InAl3N4 (Amm2), -1.5% biaxial strain in the (001) plane by HSE06 hybrid DFT => calculated VBM–CBM gap 3.2 eV
O6 Pb1 Sc2 Sn1 (R3) by HISS+SOC => calculated VBM–CBM gap 3.9 eV
RbHgInF6 (P312) by HSE06 hybrid DFT => calculated VBM–CBM gap 5.0 eV
In2Al3N4Sb (R3m) by TASK => calculated VBM–CBM gap 0.0 eV
Se2 Te1 (C2) by r2SCAN+rVV10 => calculated VBM–CBM gap 0.7 eV
C3 Ge1 Si3 Sn1 (Cm), (010) biaxial strain, ε = +1% by rSCAN => calculated VBM–CBM gap 0.3 eV
N2 Se1 Sn1 V4 (P-6m2) by PBEsol+DMFT => calculated VBM–CBM gap 0.0 eV
F1 Ga1 Mo1 O4 (P4/nmm) by evGW@r2SCAN => calculated VBM–CBM gap 6.4 eV
RbK2InCl4 (P2/m) by HSE06 hybrid DFT => calculated VBM–CBM gap 4.3 eV
Ga4Te3Se3 (P1), at 6 GPa by r2SCAN meta-GGA => calculated VBM–CBM gap 1.4 eV
As1 B4 N2 P1 (R3m) by TM => calculated VBM–CBM gap 0.0 eV
Li3As (trilithium arsenide) (P63/mmc) by DFT-LDA => calculated VBM–CBM gap 0.6 eV
MoWTe4 (P-6m2), 1 + 1 superlattice by HSE12s => calculated VBM–CBM gap 1.1 eV
AlN (aluminium nitride) (R3m), +1.6% strain along the [0001] axis, no transverse cell relaxation by HSE06 hybrid DFT => calculated VBM–CBM gap 5.1 eV [measured: unstrained AlN (2H, P63mc): band gap = 6.2 eV (300 K)]
Hf2 N6 V1 Zr3 (P-62m) by HSE06 hybrid DFT => calculated VBM–CBM gap 0.0 eV
Al8 Ca1 Cd1 O14 (C2), under uniaxial strain of +1.5% in the [010] direction by DFT (PBEsol) => calculated VBM–CBM gap 3.4 eV
MoP (Pnma) by HSE06 hybrid DFT => calculated VBM–CBM gap 0.0 eV [measured: MoP (P-6m2): band gap = 0 eV (a metal, no gap)]
Al3 Ga2 In1 N6 (P3m1) by HSE06 hybrid DFT => calculated VBM–CBM gap 2.6 eV
hexagonal hafnium diboride by HSE12s+SOC => calculated VBM–CBM gap 0.0 eV [measured: band gap = 0 eV (a metal, no gap)]
In2 Zn1 (Cmmm), with the lattice vectors of MgIn2 by HSE06 hybrid DFT => calculated VBM–CBM gap 0.0 eV
Al1 As4 Ga2 In1 (P3m1) by DFT (PBEsol) => calculated VBM–CBM gap 0.2 eV
wurtzite BAs (P63mc), at 16 GPa by DFT (PBEsol) => calculated VBM–CBM gap 0.8 eV [measured: BAs (zincblende, F-43m) at ambient pressure: band gap = 1.82 eV]
Br4 I2 K2 Te1 (I4/m), (001) biaxial strain, ε = +1.5% by mTASK => calculated VBM–CBM gap 2.6 eV
C6 Si5 Sn1 (P-4m2) by HSE06 hybrid DFT => calculated VBM–CBM gap 1.9 eV